Computed values

OFR2 run on SrMgTiPt₂ in I4̄m2 finished: density of electronic states g(E) within roughly 0.2 eV on either side of the Fermi level = 0.845 states/eV per atom
GFN1-xTB (tight binding) run on Ga₃Al₅PAs₇ in Pm finished: Hill shear modulus = 30.13 GPa, Young's modulus E in the Hill approximation = 78.07 GPa, Hill-averaged Poisson ratio = 0.295, Vickers hardness (empirical model) = 4.550 GPa
PBEsol run on MnFe₃Co in Imm2, (100) surface plane, film thickness 6.0 Å (remark: doubtful) finished: electron work function = 4.19 eV
r²SCAN run on Mg3NiO4 in Pm-3m, Fe substituting for Ni, 1 in 8 (remark: doubtful: the run may have ended in a false, metastable or unconverged electronic or spin state) finished: ΔE_sub = 0.50 eV
HISS run on Co₂Ga₂Sn in P3̄m1, neutral gallium vacancy (V_Ga), supercell of 30 atoms finished: density of electronic states g(E) within roughly 0.4 eV on either side of the Fermi level = 0.173 states/eV per atom, near-E_F spin polarization = 7.63 %
GAM run on IrGeP in Pmn2₁ finished: Hill shear modulus = 111.0 GPa, Young's modulus E in the Hill approximation = 266.4 GPa, Hill-averaged Poisson ratio = 0.200, polycrystalline longitudinal sound velocity = 5.385 km/s, shear sound speed (polycrystalline) = 3.297 km/s, Debye temperature (elastic) = 429.7 K
vdW-DF-cx run on Fe2P2O7 in C2/m, Si substituting for P, 1 in 6 (remark: doubtful: it includes the strain energy of another functional's geometry) finished: ΔE_sub = -2.33 eV
r²SCAN run on SrRu₂Ge₂ in Fddd finished: density of electronic states g(E) within roughly 0.2 eV on either side of the Fermi level = 0.241 states/eV per atom
HSE06 run on B₄PAsBiSb in Pm finished: density ρ = 6.347 g/cm^3, mean nearest-neighbour distance = 2.078 Å, unit cell dimension a = 6.125 Å, lattice parameter b = 3.535 Å, length of lattice vector c = 11.78 Å, β (conventional cell) = 99.98 °
r²SCAN run on IrNiSi₄ in R3̄m, (112̄0) surface plane, film thickness 7.8 Å finished: surface energy σ = 1.43 J m⁻²
HSE06 run on chalcopyrite ZnSnAs2 in I-42d, Cu substituting for Zn, 1 in 8 finished: calculated largest gap near E_F = 0.556 eV, calculated ε(lowest unoccupied) − ε(highest occupied) = 0.000 eV; vs measured: undoped ZnSnAs2 (I-42d): band gap 0.7 eV (polycrystal, thermal gap from Arrhenius slope of high-temperature conductivity)
PBEsol run on Mg₃Se₂Te in Cc, antimony replacing tellurium (Sb_Te), substituted fraction x = 1/8 finished: ΔE_sub = 2.39 eV
LDA run on beta-GaSe in P63/mmc, Pt substituting for Ga, 1 in 16 (remark: doubtful: the moment doesn't fit the electron count, so bands are partly filled on this k-mesh) finished: net spin magnetization integrated over the cell = 0.557 μB, maximum local spin moment = 0.242 μB
optB88-vdW run on SrIr4Ga2Ge4, (001) film, about 9 Å thick (on the ordered crystal's own axes), with Pb for the outermost Ge finished: electron work function = 4.31 eV
HSE06 run on RbKSb₂S₄ in C2, (100) surface plane, film thickness 15.2 Å finished: ionization potential (IP) = 5.02 eV
r2SCAN+D3(BJ) run on alpha-cristobalite germanium dioxide, (001) surface plane, film thickness 9.0 Å finished: conduction band minimum below the vacuum level = 5.58 eV
LDA run on LaYZnAl in F4̄3m, neutral aluminum-on-yttrium antisite (Al_Y), 32-atom supercell, elemental reference states finished: formation energy = 0.73 eV
r2SCAN+D3(BJ) run on corundum-type V2O3 in R-3c finished: magnetic moment = 0.80 Bohr magnetons per atom
r²SCAN run on Ba₃BiO in R3̄m, antimony replacing bismuth (Sb_Bi), substituted fraction x = 1/7 finished: density of electronic states g(E) within roughly 0.4 eV on either side of the Fermi level = 0.516 states/eV per atom
PBEsol run on FrSnAs in P6₃mc, (101̄0) surface plane, film thickness 11.0 Å finished: surface energy σ = 0.43 J m⁻²
HISS run on Ru₂NiAg in Cmmm finished: density of electronic states g(E) within roughly 0.4 eV on either side of the Fermi level = 0.708 states/eV per atom
r²SCAN run on V₄MoMn₅ in P4/mmm, (110) surface plane, film thickness 8.1 Å finished: mean nearest-neighbour distance = 2.403 Å, z_max − z_min of the slab's atomic positions = 6.453 Å, shortest interatomic distance = 2.311 Å
OFR2 run on Ni₃Cu₂Ga in Cmmm (remark: doubtful: it includes the strain energy of another functional's geometry) finished: ΔE_f = -0.17 eV/atom
optB88-vdW run on LaCuZnGa₂ in I4̄m2, lithium replacing copper (Li_Cu), substituted fraction x = 1/5 finished: density of electronic states g(E) within roughly 0.4 eV on either side of the Fermi level = 0.443 states/eV per atom